Calculated properties

## La3CSb in Pm-3m
r2SCAN meta-GGA results
density of states within about 0.2 eV of the Fermi level: 0.704 states/eV per atom
Drude plasma energy (mean over directions): 4.229 eV
resistivity times mean free path, ρλ (mean over directions): 14.53 10⁻¹⁶ Ω m²

## VPdGa2 in P4/mmm, fixed VNiGa2 cell
r2SCAN-L results
density of states within about 0.2 eV of the Fermi level: 0.515 states/eV per atom
mean Fermi velocity: 3.848 10⁵ m/s

## Mg3Zr2Ru in P4/mmm
HSE06 hybrid DFT results
density of states within about 0.2 eV of the Fermi level: 0.798 states/eV per atom

## Si3C in P63mc
OFR2 results
density of states within about 0.2 eV of the Fermi level: 0.146 states/eV per atom

## TaSi4C5 in Cm
HISS+SOC results
density of states within about 0.2 eV of the Fermi level: 0.108 states/eV per atom

## Nb, (001) biaxial strain, ε_∥ = +2%, ε_⊥ = 0
r2SCAN meta-GGA results
density of states within about 0.2 eV of the Fermi level: 1.544 states/eV per atom
mean Fermi velocity: 5.477 10⁵ m/s
Drude plasma energy (mean over directions): 8.884 eV
Drude plasma energy (in the basal plane): 8.826 eV
Drude plasma energy (along c): 8.998 eV
resistivity times mean free path, ρλ (mean over directions): 4.114 10⁻¹⁶ Ω m²
measured: unstrained Nb (Im-3m): plasma energy 7.91 eV (from infrared Drude fit, optical), plasma energy 7.21 eV (from infrared Drude fit, optical), product of resistivity and mean free path 3.72 10⁻¹⁶ Ω m² (the material constant of Mayadas et al.)

## BaPt3Cu2 in P6/mmm
HSE06 hybrid DFT results
density of states within about 0.2 eV of the Fermi level: 0.215 states/eV per atom
shear modulus (Hill average): 61.57 GPa
Young's modulus (Hill average): 159.4 GPa
elastic constant C11: 216.3 GPa
elastic constant C12: 91.14 GPa
elastic constant C13: 79.25 GPa

## TaIr2Ga in I4/mmm
vdW-DF results
density of states within about 0.2 eV of the Fermi level: 0.281 states/eV per atom
mean Fermi velocity: 3.965 10⁵ m/s

## VSiW in I4mm
r2SCAN+rVV10 results
density of states within about 0.2 eV of the Fermi level: 0.786 states/eV per atom
mean Fermi velocity: 3.980 10⁵ m/s

## Y2Sc2Se3S in Pm, biaxial ε_∥ = -3%, (001) plane
GGA-PBEsol results
density of states within about 0.2 eV of the Fermi level: 0.273 states/eV per atom
energy relative to the unstrained cell: 17.41 meV/atom
mean in-plane stress, positive in tension: -4.573 GPa

## TiGaAl2 in I4/mmm, fixed ZrGaAl2 cell
SCAN results
density of states within about 0.2 eV of the Fermi level: 0.400 states/eV per atom
mean Fermi velocity: 5.408 10⁵ m/s

## NbNiGe in P4/nmm
OFR2 results
density of states within about 0.2 eV of the Fermi level: 0.838 states/eV per atom

## Sc2N in I41/amd
HSE12s results
density of states within about 0.2 eV of the Fermi level: 0.810 states/eV per atom

## PdAuCoSn2 in P3m1
HSE06 hybrid DFT results
density of states within about 0.2 eV of the Fermi level: 0.352 states/eV per atom
shear modulus (Hill average): 34.13 GPa
Young's modulus (Hill average): 94.22 GPa
elastic constant C11: 183.1 GPa
elastic constant C12: 119.7 GPa
elastic constant C13: 90.89 GPa

## ZrTi2CuN in P4/mmm
mBEEF results
density of states within about 0.2 eV of the Fermi level: 0.714 states/eV per atom

## VAuGa2 in P4/mmm
DFT-LDA results
density of states within about 0.2 eV of the Fermi level: 0.423 states/eV per atom
mean Fermi velocity: 3.989 10⁵ m/s

## hexagonal WN in P-6m2
r2SCAN+rVV10 results
density of states within about 0.2 eV of the Fermi level: 0.490 states/eV per atom
mean Fermi velocity: 7.419 10⁵ m/s

## NbW2S4Te2 in Cm
r2SCAN+D3(BJ) results
density of states within about 0.2 eV of the Fermi level: 0.353 states/eV per atom

## C2Si3 in Cm
HSE12s results
remark: doubtful
density of states within about 0.2 eV of the Fermi level: 0.151 states/eV per atom

## Sc2InAlC in P4/mmm
MS2 results
density of states within about 0.2 eV of the Fermi level: 0.163 states/eV per atom

## BeCu4S4Te in R3m
r2SCAN meta-GGA results
density of states within about 0.2 eV of the Fermi level: 0.559 states/eV per atom

## Cu3Au-type Pt3Sn, (001) biaxial strain, ε_∥ = +2%, ε_⊥ = 0
GGA-PBEsol results
density of states within about 0.2 eV of the Fermi level: 0.316 states/eV per atom
mean Fermi velocity: 3.002 10⁵ m/s
energy relative to the unstrained cell: 18.65 meV/atom
mean in-plane stress, positive in tension: 8.747 GPa

## AlGeS2 in R-3m
AM05 results
density of states within about 0.2 eV of the Fermi level: 0.208 states/eV per atom
mean Fermi velocity: 7.101 10⁵ m/s

## BaTeSe2 in P4mm
r2SCAN meta-GGA results
remark: doubtful: the k-points may have missed a band edge, or a crossing of bands
density of states within about 0.2 eV of the Fermi level: 0.014 states/eV per atom

## Sr2PtAuN in P4/mmm
r2SCAN meta-GGA results
density of states within about 0.2 eV of the Fermi level: 0.401 states/eV per atom
Drude plasma energy (mean over directions): 4.286 eV
Drude plasma energy (in the basal plane): 3.461 eV
Drude plasma energy (along c): 5.582 eV
resistivity times mean free path, ρλ (mean over directions): 16.54 10⁻¹⁶ Ω m²
resistivity times mean free path, ρλ (in the basal plane): 27.24 10⁻¹⁶ Ω m²

## NiAu2CuSn2 in Immm, +2.25% strain along [001], no Poisson relaxation
WC results
density of states within about 0.2 eV of the Fermi level: 0.447 states/eV per atom

## CaCo2GeP in I4mm
HSE06 hybrid DFT results
density of states within about 0.2 eV of the Fermi level: 0.220 states/eV per atom

## VAu4 in I4/mmm
HSE06 hybrid DFT results
density of states within about 0.2 eV of the Fermi level: 0.440 states/eV per atom

## AlBiS2 in P2/c
HSE06 hybrid DFT results
density of states within about 0.2 eV of the Fermi level: 0.093 states/eV per atom

## Sc2GeTe in P63/mmc, +3.6% uniaxial strain along [11-20]
r2SCAN meta-GGA results
density of states within about 0.2 eV of the Fermi level: 0.155 states/eV per atom
energy relative to the unstrained cell: 9.256 meV/atom
uniaxial stress, positive in tension: 3.523 GPa

## MgIr2Sn2 in P-3m1, +1.5% biaxial strain in the (11-20) plane, other dimensions held
r2SCAN meta-GGA results
density of states within about 0.2 eV of the Fermi level: 0.385 states/eV per atom
energy relative to the unstrained cell: 8.470 meV/atom
mean in-plane stress, positive in tension: 4.636 GPa

## Ni2AgSn in P63/mmc
HSEsol results
density of states within about 0.2 eV of the Fermi level: 0.431 states/eV per atom